Computed values

Calculations on orthorhombic yttrium scandate (YScO3) (Pnma) with HSE06 hybrid DFT yield a calculated band gap of 6.37 eV. Experiment gives YScO3 (phase not stated) a band gap of 5.8 eV (film, co-sputtered on Ge).

With r2SCAN+D3(BJ), we obtain for the point defect As_Se (site 4 of 5) in trigonal Pt3Zr2Se10 (P-3m1) (substituted fraction x = 1/30) a unit-cell parameter a of 3.742 angstrom, a unit-cell parameter c of 27.83 angstrom, a doped-site bond distance d_avg, averaged over the 3 nearest neighbours of 2.654 angstrom and a per-atom volume change ΔV/V0 of -1.589 %.

With DFT-LDA, we obtain for cubic Pd2ScY (Fm-3m) an electronic density of states near the Fermi level (within about 0.4 eV) of 0.717 states/eV per atom.

With r2SCAN+SOC, we obtain for the point defect Be_Au in L12 CuAu3 (substituted fraction x = 1/24) an electronic density of states near the Fermi level (within about 0.4 eV) of 0.303 states/eV per atom.

With HSE06 hybrid DFT, we obtain for the tetragonal AuYO (100) surface (P4/nmm) (film 3.8 angstroms in thickness) a calculated smallest direct gap of 2.807 eV.

Calculations on Yb3Pt4 (R-3) with r2SCAN meta-GGA (remark: doubtful) yield a unit-cell parameter a of 13.08 angstrom. Measurements on it find a = 12.888, c = 5.629 Å (diffraction).

Calculations on the (100) surface of orthorhombic rhodium sesquioxide (Rh2O3) (Pbcn) (film 7.2 angstroms in thickness) with HSE06 hybrid DFT yield an average nearest-neighbor distance of 1.972 angstrom, a separation of the film's two opposite outermost atomic planes of 5.717 angstrom and a minimum distance between any two atoms of 1.955 angstrom.

With r2SCAN meta-GGA, we obtain for tetragonal Ni2PdCo3 (P4/mmm) a formation energy from the elements of 0.03 eV atom⁻¹.

Calculations on substitutional vanadium on the hafnium site in trigonal SnTiHfS6 (P3m1) (substituted fraction x = 1/4) with r2SCAN+D3(BJ) yield a unit-cell parameter a of 3.550 angstrom, a unit-cell parameter c of 17.46 angstrom, a doped-site bond distance d_avg, averaged over the 6 nearest neighbours of 2.423 angstrom and a per-atom volume change ΔV/V0 of -1.780 %.

With HSE06 hybrid DFT, we obtain for the (110) surface of LaRhGe (I41md) (4.6 Å film) a calculated band gap of 0.00 eV.

Calculations on monoclinic Ni2Nb3TaSi4 (Cm) with r2SCAN meta-GGA yield an electronic density of states near the Fermi level (within about 0.4 eV) of 0.303 states/eV per atom, an arithmetic mean of the Voigt and Reuss shear moduli of 138.1 GPa, a Young's modulus E in the Hill approximation of 342.5 GPa, a ΔH_mix relative to Nb2NiSi2 (Immm) and Ta2NiSi2 (Immm) of -1.031 meV atom⁻¹, an isotropic Poisson ratio (VRH) of 0.240 and an aggregate compressional wave velocity VP of 7.048 km s⁻¹.

With vdW-DF2, we obtain for orthorhombic Sn3Mg4 (Immm) an electronic density of states near the Fermi level (within about 0.2 eV) of 0.386 states/eV per atom.

Calculations on the point defect v_O^{0} (site 10 of 12) in triclinic CrW2TeO12 (P1) (pure-element reservoirs, 32-atom supercell) with HSE06 hybrid DFT yield a defect formation energy of 1.78 eV.

Calculations on the point defect v_N^{0} (site 3 of 3) in tetragonal ZrHf4C2N3 (I4mm) (pure-element reservoirs, 50-atom supercell) with SG4 (remark: doubtful: it includes the strain energy of another functional's geometry) yield a defect formation energy of 3.49 eV.

Calculations on the (001) surface of TlAt (Fm-3m) (3.5 Å film) with HSE06 hybrid DFT yield an average nearest-neighbor distance of 3.604 angstrom, a separation of the film's two opposite outermost atomic planes of 0.000 angstrom and a minimum distance between any two atoms of 3.604 angstrom.

Calculations on the point defect Ir_Co^{0} in hexagonal Co3Ir3W2 (P-6m2) (simulation box of 24 atoms) with r2SCAN meta-GGA (remark: doubtful) yield a total magnetic moment per cell of 9.688 μB.

Calculations on the tetragonal ZnYMgCa (110) surface (P4mm) (film 12.6 angstroms in thickness) with HSE12s yield an electronic density of states near the Fermi level (within about 0.2 eV) of 0.787 states/eV per atom.

With MACE-MPA-0 (machine-learned potential), we obtain for the tetragonal NiLaGeN (100) surface (P4/nmm) (film 7.6 angstroms in thickness) a surface energy γ of 1.05 J m-2.

With DFT-LDA, we obtain for monoclinic Pd2Sr2Si3Ge3 (C2) (remark: doubtful: it includes the strain energy of another functional's geometry) a formation energy from the elements of -0.62 eV atom⁻¹.

With DFT (PBEsol), we obtain for the (10-10) surface of Co3Zn (R-3m) (5.8 Å film) a net spin moment of 1.19 Bohr magnetons per atom.

With TPSS, we obtain for rhombohedral BiSrBaAt (R3m) a calculated maximum gap around the Fermi energy of 0.964 eV and a calculated electronic gap between occupied and empty levels of 0.964 eV.

Calculations on the (001) surface of Ni2AuGa (Pmma) (12.3 Å film) with r2SCAN meta-GGA yield an average nearest-neighbor distance of 2.479 angstrom, a separation of the film's two opposite outermost atomic planes of 12.28 angstrom and a minimum distance between any two atoms of 2.404 angstrom.

With DFT-LDA, we obtain for cubic InAl3Pt4Ta4 (P-43m) (remark: doubtful: it includes the strain energy of another functional's geometry) a ΔH_mix relative to TaPtAl (F-43m) and TaPtIn (F-43m) of 2.603 meV atom⁻¹.

Calculations on the point defect Rh_Ni^{0} (next to 4 Nb, 2 Ni and 6 Rh) in orthorhombic Ni3Rh3Nb2 (Pmmm) (simulation box of 32 atoms) with DFT (PBEsol) yield an electronic density of states near the Fermi level (within about 0.4 eV) of 0.636 states/eV per atom.